AlInO$_{3}$ (P6$_{3}$/mmc) / PBE0@PBE / computed smallest direct gap: 5.045 eV
InGaAlP3 (P3m1) / PBEsol / mass density: 3.853 g/cm³ / average distance from each atom to its closest neighbor: 2.389 Å / unit-cell edge length a: 3.940 Å / lattice parameter c: 19.52 Å / average P-site bond length (4 nearest neighbors): 2.424 Å
ordered Cd$_{0.8}$Zn$_{0.2}$O (I4/m) / revPBE / formation energy: -1.1 eV/atom
A15 Nb$_{3}$Pt (Pm$\bar{3}$n) / PBE (remark: without LO-TO splitting) / highest-frequency Γ mode without LO–TO splitting: 263 1/cm
MoReS$_{2}$Se$_{2}$ (P3m1), under an applied pressure of 1.5 GPa / PBE / DOS near E$_{F}$ (about ±0.2 eV): 0.446 states/eV per atom
NbMo2TaS8 (P-6m2), at 2 GPa / PBE+D3(BJ) (remark: doubtful) / DOS near E$_{F}$ (about ±0.4 eV): 0.346 states/eV per atom
K2Nb4Cr2O13 (C2/m) / r²SCAN / net magnetization: 0.0 μB/atom
ordered Mg$_{0.25}$Zn$_{0.75}$S (P3m1), -3.6% axial strain in the [0001] direction / PBEsol (remark: without LO-TO splitting) / highest-frequency Γ mode without LO–TO splitting: 395 1/cm
MoO3, sheet, -2% biaxial strain in its plane / r²SCAN / VBM depth below vacuum: 8.8 eV
zircon (O$_{4}$SiZr), (100) plane strained biaxially by +1.5% / PET-OMAD-S+D3(BJ) (machine-learned potential) / volume: 11 A^3/atom; vs lab value: unstrained O4SiZr (I41/amd): volume = 10.93 Å³/atom (diffraction)
orthorhombic BaO$_{3}$Ti / PBE / volume: 13 A^3/atom; vs lab value: volume = 12.85 Å³/atom (diffraction)
Cd3MnFeO5 (Cm) / PBE+U / highest spin moment of any atom: 4.600 μ_B
MgNi$_{2}$O$_{4}$ (Fd$\bar{3}$m) / PBE / mass density: 4.795 g/cm³ / average distance from each atom to its closest neighbor: 1.971 Å / unit-cell edge length a: 8.290 Å / average Mg-site bond length (4 nearest neighbors): 1.987 Å
ordered MgS$_{0.2}$Te$_{0.8}$ (R3m) / LDA / formation energy: -0.9 eV/atom
Ge$_{2}$Ni$_{3}$PtSi$_{2}$ (Pm), under an applied pressure of 3 GPa / PBE / volume: 14 A^3/atom
Br$_{3}$Cs$_{2}$I$_{3}$Sn (Fmm2), sheared by +4.5% between the [001] and [010] axes / HSE06@PBE / computed smallest direct gap: 1.075 eV; vs lab value: unstrained Br3Cs2I3Sn (cubic, Fm-3m): band gap = 1.43 eV
O$_{14}$SnTi$_{3}$Y$_{4}$ (R$\bar{3}$m) / PBEsol (remark: doubtful) / harmonic mean of the directional hole effective masses: 1.106 m0
zinc-blende Si$_{0.5}$Ge$_{0.5}$ / AM05 / computed smallest direct gap: 1.625 eV
ordered MoS$_{0.5}$Se$_{1.5}$ (P$\bar{3}$m1), P$\bar{3}$m1 chemical order, 20% hetero-pairs / PBE+D3(BJ) / formation energy: -0.8 eV/atom
GaS, atomically thin sheet / PBE / electron affinity (EA): 4.0 eV
MgSe$_{2}$Sr (R$\bar{3}$m), (0001) plane strained biaxially by -0.75% / PET-OMat-S+D3(BJ) (machine-learned potential) / lowest q = 0 optical phonon frequency ν$_{opt}$ (minus sign if imaginary): 120.0 1/cm
Ge$_{2}$N$_{2}$O (Cmc2$_{1}$), (001) plane strained biaxially by +1.5% / PBE / distance from oxygen to the furthest atom in its first coordination sphere: 1.799 Å / strain along the (001) plane normal: -0.324 %
ordered ZnSe$_{0.5}$Te$_{0.5}$ (P3m1) / PET-OMat-S (machine-learned potential) / volume: 27 A^3/atom
AlAs$_{2}$Ga$_{2}$P (P3m1) / r2SCAN+D3(BJ) (remark: doubtful: it includes the strain energy of another functional's geometry) / formation energy: -0.5 eV/atom
S$_{4}$SnTa (P$\bar{6}$m2) / r2SCAN+D3(BJ) / formation energy: -0.7 eV/atom
TiW3 (Cmmm) / PBEsol / volume: 16 A^3/atom
rutile (O$_{2}$Ti), (100) plane strained biaxially by +3% / LDA (remark: without LO-TO splitting) / highest-frequency Γ mode without LO–TO splitting: 797 1/cm; vs lab value: unstrained O2Ti (rutile, P42/mnm): highest zone-centre phonon = 826 cm⁻¹ (Raman-active B2g mode)
GeMoSi$_{3}$Ti (C2), (001) plane strained biaxially by -0.75% / PBEsol / unit-cell edge length a: 4.673 Å / lattice parameter b: 8.227 Å / lattice parameter c: 4.890 Å / mass density: 6.039 g/cm³ / average distance from each atom to its closest neighbor: 2.525 Å / minimum first-shell distance around Ge: 2.515 Å
trirutile O$_{6}$Ta$_{2}$Zn / r²SCAN (remark: doubtful: the result may have an error that comes from the set-up or the analysis) / effective mass of electrons: 1.45 m0
In2PAs (P-4m2) / r²SCAN / volume: 27 A^3/atom
LaO$_{3}$Y (P3m1) / GW (G₀W₀@PBE) / computed smallest direct gap: 6.111 eV
ordered Li$_{3}$Ta$_{0.5}$Nb$_{0.5}$O$_{8}$ (C2) / HSE06@PBE / computed smallest direct gap: 4.564 eV